DFT results

HgCl2 (space group P3m1), on the lattice of HgBr2 by r2SCAN+rVV10 (remark: without LO-TO splitting) -> top optical phonon 198 cm-1
epsilon-Ti2N (space group No. 136), biaxial ε∥ = -2%, (110) plane by PBEsol (remark: without LO-TO splitting) -> top optical phonon 710 cm-1
BaC2 (space group No. 12), constrained to the CaC2 lattice by PET-MAD-S 1.6+D3(BJ) (machine-learned potential) (remark: doubtful: a control may not isolate what it is meant to, or may not be quite as described; without LO-TO splitting) -> top optical phonon 1966 cm-1; vs experiment: unstrained BaC2 (I4/mmm): highest zone-centre phonon = 1831 cm⁻¹ (powder, Raman)
LaPtSn (space group No. 187), ε_biax = -3.6% in the (11-20) plane, all other strains zero by HSEsol (remark: without LO-TO splitting) -> top optical phonon 206 cm-1
VCrNi8 (space group No. 83), biaxial ε∥ = +2.4%, (001) plane by PBEsol (remark: without LO-TO splitting) -> top optical phonon 275 cm-1
In3AsS3 (space group No. 8), +3% [001] uniaxial strain by MACE-MPA-0+D3(BJ) (machine-learned potential) (remark: without LO-TO splitting) -> top optical phonon 328 cm-1
Al4N3Sb (space group Pmm2) by PET-MAD-S 1.6 (machine-learned potential) (remark: without LO-TO splitting) -> top optical phonon 708 cm-1
CdPb4S5 (space group Immm) by PBEsol (remark: without LO-TO splitting) -> top optical phonon 248 cm-1
AgCu2AsS4 (space group Pmn21) by MACE-MPA-0 (machine-learned potential) (remark: without LO-TO splitting) -> top optical phonon 312 cm-1
LiAgAl2S4 (space group No. 82), constrained to the LiAgAl2Se4 lattice by r²SCAN (remark: without LO-TO splitting) -> top optical phonon 380 cm-1
InGa4Sb5 (space group No. 160), at 4.5 gigapascals by PET-OMAD-S (machine-learned potential) (remark: without LO-TO splitting) -> top optical phonon 236 cm-1
15R-SiC by revPBE0 (remark: without LO-TO splitting) -> top optical phonon 956 cm-1; vs experiment: highest zone-centre phonon = 965 cm⁻¹ (15R, Raman)